Calculations on a Se_Te center in ZnY6Te2 [#189] (site fraction 1/6) with DFT-LDA yield a density of states N(E) averaged over approximately E_F ± 0.4 eV of 1.266 states/eV per atom.

Calculations on a neutral Sn-on-S antisite (site 9 of 9) in TiSn4S9Se [P1] (30-atom cell) with rVV10 yield a mean outward NN displacement Δr around the defect of 0.229 angstrom and a maximum host-atom displacement of 0.829 angstrom.

Calculations on the Au2NiLa (110) surface [#63] (11.5 Å thick film) with r2SCAN meta-GGA yield a density of states N(E) averaged over approximately E_F ± 0.2 eV of 0.545 states/eV per atom.

In experiments on Fe3Si (Fm-3m), the ordered moment is 2.4 μB (for Fe). Calculations on Fe3Si (triiron silicide) [#194] with vdW-DF-C09 yield a density of states N(E) averaged over approximately E_F ± 0.2 eV of 1.142 states/eV per atom, a spin polarisation in the vicinity of the Fermi level of -3.15 % and a maximum local spin moment of 1.484 Bohr magnetons.

Calculations on Sn4AuNi2 [#166] with HSE06 hybrid DFT yield a density of states N(E) averaged over approximately E_F ± 0.4 eV of 0.288 states/eV per atom.

With PET-MAD-S 1.6 (machine-learned potential), we obtain for an Al_Hf^{0} center in Zr2HfAl4C6 [#166] (52-site supercell, all Δμ = 0 relative to the elemental phases) a defect formation energy of 3.57 eV.

Calculations on the ZnCd2Te3 (100) surface [#5] (6.7 Å thick film) with GAM (remark: doubtful: it includes the strain energy of another functional's geometry) yield a surface energy of 0.20 J/m2.

Calculations on the (101) surface of Nb2Si [I4/mcm] (7.8 Å film) with HSE06 hybrid DFT yield a density of states N(E) averaged over approximately E_F ± 0.2 eV of 0.592 states/eV per atom.

With rVV10, we obtain for a Cd_In center (site 2 of 7) in GaIn7Se6S2 [#156] (site fraction 1/21) (remark: doubtful: the moment doesn't fit the electron count, so bands are partly filled on this k-mesh) a total magnetization of the cell of 0.556 Bohr magnetons and a maximum local spin moment of 0.056 Bohr magnetons.

In experiments on undoped PtS2 (P-3m1), the band gap is 0.95 eV. With WC, we obtain for a V_Pt^{0} center in PtS2 (platinum disulfide) [#227] (supercell of 24 atoms) (remark: doubtful: the cell, or its vacuum, may be too small for this result) a theoretical largest E_g near the Fermi energy of 0.226 eV and a theoretical E_gap (HOMO-LUMO) of 0.147 eV.

Calculations on a V_Sn^{0} center in SnMg2GeN4 [#7] (supercell of 32 atoms) with HSE06@PBE (remark: doubtful) yield a theoretical largest E_g near the Fermi energy of 1.423 eV.

Calculations on PdPt2Ca2Sr2 [#160] with r2SCAN+SOC yield an average volume per atom of 26.0 Å^3/atom.

Calculations on MoTi4 [#11] with MACE-MPA-0 (machine-learned potential) yield a formation energy per atom of 0.01 eV/atom.

Calculations on CdIn2GeAs4 [I-42m] with MACE-MPA-0+D3(BJ) (machine-learned potential) yield an elastic stiffness c44 of 30.05 GPa, a Poisson's ratio ν_H in the Hill approximation of 0.349, a polycrystalline longitudinal sound velocity of 3.949 km/s, a v_t (polycrystal) of 1.903 km/s and a Debye temperature from elastic constants of 212.1 K.

With r2SCAN meta-GGA, we obtain for the (001) face of GaNbO4 (gallium niobate) [#13] (7.4 Å thick film) an IP of 7.03 eV.

Calculations on Zn3Mg3Ni4Sr2 [#65] with DFT (PBEsol) yield an average volume per atom of 17.7 Å^3/atom.

Calculations on P substituting for N (3-fold site) in KH8N3 [C2221] (1 in 18) with DFT (PBEsol) yield a theoretical largest E_g near the Fermi energy of 2.256 eV and a theoretical E_gap (HOMO-LUMO) of 2.256 eV.

With r2SCAN+SOC, we obtain for Zr substituting for Ti (next to 8 Fe) in Ti4Fe3Ni [Pmmm] (1 in 16) (remark: doubtful: it includes the strain energy of another functional's geometry) a substitution energy of 0.79 eV.

Calculations on an Ag_Mg center in ZnMgSiO4 [#26] (site fraction 1/4) with DFT (PBEsol) yield a total magnetization of the cell of 1 Bohr magnetons and a maximum local spin moment of 0.378 Bohr magnetons.

With r2SCAN meta-GGA, we obtain for a freestanding sheet of Mo3W2S9Se [#8] (2 monolayers) (remark: doubtful) an IP of 5.38 eV.

With r2SCAN meta-GGA, we obtain for a neutral In-on-Ni antisite (site 1 of 2) in Ni6InSb [P-6m2] (24-atom cell, from the pure elements) a defect formation energy of 1.15 eV.

Calculations on the Pt3Co (110) surface [#123] (3.8 Å thick film) with DFT (PBEsol) yield a density of states N(E) averaged over approximately E_F ± 0.2 eV of 1.680 states/eV per atom, a spin polarisation in the vicinity of the Fermi level of -26.87 % and a maximum local spin moment of 2.044 Bohr magnetons.

With HSE06 hybrid DFT, we obtain for CoTeBr [C2/m] a theoretical largest E_g near the Fermi energy of 1.343 eV and a theoretical E_gap (HOMO-LUMO) of 1.343 eV.

With r2SCAN meta-GGA, we obtain for the In4PAs3 (100) surface [#31] (4.3 Å thick film) an IP of 5.38 eV.

With DFT (PBEsol), we obtain for Ni2PdFe2 [#127] (remark: without LO-TO splitting) a highest Γ-point phonon frequency of 356 1/cm.

Calculations on a V_Si^{0} center (next to 4 Ge, 1 Mo, 1 Si and 4 W) in MoWGeSi3 [#123] (48-site supercell, all Δμ = 0 relative to the elemental phases) with PET-OMAD-S (machine-learned potential) yield a defect formation energy of 1.64 eV.

With MACE-MPA-0 (machine-learned potential), we obtain for Pt2NiGe4 [R-3m] (remark: without LO-TO splitting) a highest Γ-point phonon frequency of 229 1/cm.

Calculations on VKSe2 [#194] with WC yield a theoretical E_g (direct) of 0.606 eV.

With MACE-MPA-0 (machine-learned potential), we obtain for Y3PdZn2 [P4/mmm] a bulk modulus of 64 GPa.

With r2SCAN meta-GGA, we obtain for a freestanding sheet of BiAsSe3 [#160] (layer count 1) an IP of 5.93 eV.

Calculations on a Ni_Cu center (4-fold site) in Cu3MgCa2As4 [#115] (site fraction 1/12) with r2SCAN+rVV10 yield a density of states N(E) averaged over approximately E_F ± 0.4 eV of 0.202 states/eV per atom.

With DFT (PBEsol), we obtain for the SnPd2Mn (110) surface [#225] (8.9 Å thick film) a net spin moment of 1.09 μB/atom.